Calculated properties

CdO (cadmium oxide) [P63mc] was studied in r2SCAN meta-GGA, where its average volume per atom equals 16.3 Å³/atom. When CdO (Fm-3m) is measured, the volume is 12.95 Å³/atom (diffraction).
Within LDA (VWN), TaTi2N3 [R32] is found to have a calculated VBM–CBM gap of 0.00 eV.
Ga3AlP4 [P3m1] was studied in DFT (PBEsol) (remark: without LO-TO splitting), where its highest optical phonon frequency at Γ equals 443 cm^-1.
C2BrNO [P-1] was studied in rVV10, where its bulk elastic modulus equals 9 GPa.
Within DFT (PBEsol), SnIn2ZnSr [I4mm] is found to have a bulk resistivity at room temperature of 31.6 micro-ohm cm.
Nb3TaP3N [Cm] was studied in HSE06 hybrid DFT, where its DOS within ~0.4 eV of EF equals 0.108 states/eV per atom and its mixing enthalpy with respect to Cm TaNb3P4 and Cm TaNb3N4 equals 171.9 meV/atom.
Within r2SCAN meta-GGA, Al4P2AsSb [Amm2] (+0.75% biaxial strain in the (001) plane) is found to have an E_strained − E_unstrained of 0.955 meV/atom and an average in-plane stress (tensile positive) of 0.877 GPa.
Within DFT (PBEsol), AcCsF4 [P4/mmm] (+1% uniaxial strain along [001]) is found to have a calculated VBM–CBM gap of 6.11 eV.
Within DFT (PBEsol), Hf2Ta2CN3 [P3m1] is found to have an E_f of -1.34 eV per atom.
Within vdW-DF3-opt1, Sn3O4 (tritin tetroxide) [P21/c] is found to have an average volume per atom of 16.4 Å³/atom.
Within evGW0@r2SCAN, ZnBaOTe [P63mc] is found to have a calculated VBM–CBM gap of 3.47 eV.
Si2CN4 [Aea2] (+2.4% uniaxial strain along [100]) was studied in GFN1-xTB (tight binding) (remark: without LO-TO splitting), where its highest optical phonon frequency at Γ equals 2263 cm^-1.
Within HSE06 hybrid DFT, GaPdFeMn [F-43m] (remark: doubtful) is found to have a lowest optical phonon frequency at Γ (imaginary shown as negative) of -195.6 cm^-1.
TiZr2Te2 [Cmcm] was studied in r2SCAN+D3(BJ), where its E_f equals -0.75 eV per atom.
Within TM, Rb2CsI3 [P-3m1] is found to have a hole eff. mass (directional harmonic avg.) of 1.162 m0.
Al3PdAg3 [I4mm] was studied in EAM (force field), where its average volume per atom equals 17.1 Å³/atom.